EuPdP in P63/mmc, No. 194 by PBEsol → cell volume per atom 19.7 Å³/atom
Bi2Sb2As3P in Cm, No. 8 by MACE-MPA-0 (machine-learned potential) → cell volume per atom 27.8 Å³/atom
V2Sn3Se10 in C2/m by rVV10 → cell volume per atom 24.8 Å³/atom
Y2Sc4InGaC2 in I4/mmm, No. 139 by PBEsol → cell volume per atom 19.5 Å³/atom
Ti2SnS6 in P-31m, No. 162 by rev-vdW-DF2 → cell volume per atom 20.3 Å³/atom
BaZrO3 in R-3c by PET-OMAD-S (machine-learned potential) → cell volume per atom 14.6 Å³/atom; vs measured: BaZrO3 (Pm-3m): volume = 14.73 Å³/atom (diffraction)
MnFeSe2F2 in Pm, No. 6 by rev-vdW-DF2 → cell volume per atom 16.6 Å³/atom
Mg2Cd8S6TeSe3 in Pm, No. 6 by HSE06 → cell volume per atom 27.0 Å³/atom
Hf2TiGa2 in P4/mbm, No. 127 by PET-OMat-S (machine-learned potential) → cell volume per atom 18.6 Å³/atom
SrCd6Zn4 in P-6m2, No. 187 by PBEsol → cell volume per atom 20.3 Å³/atom
ScAsTe in Pnma by HSE06 → cell volume per atom 22.1 Å³/atom
Hf3RhCo2 in P4/mmm by r2SCAN → cell volume per atom 16.4 Å³/atom
wurtzite aluminium arsenide in P63mc, No. 186 by PET-OMat-S (machine-learned potential) → cell volume per atom 23.6 Å³/atom; vs measured: AlAs (F-43m): volume = 22.67 Å³/atom (diffraction)
In8Al4P6SbAs5 in Cm by PBEsol → cell volume per atom 25.4 Å³/atom
Ti6Zn7 in R-3m, No. 166 by PBEsol → cell volume per atom 14.8 Å³/atom
Pd12AlCd3 in Im-3m by r2SCAN → cell volume per atom 15.6 Å³/atom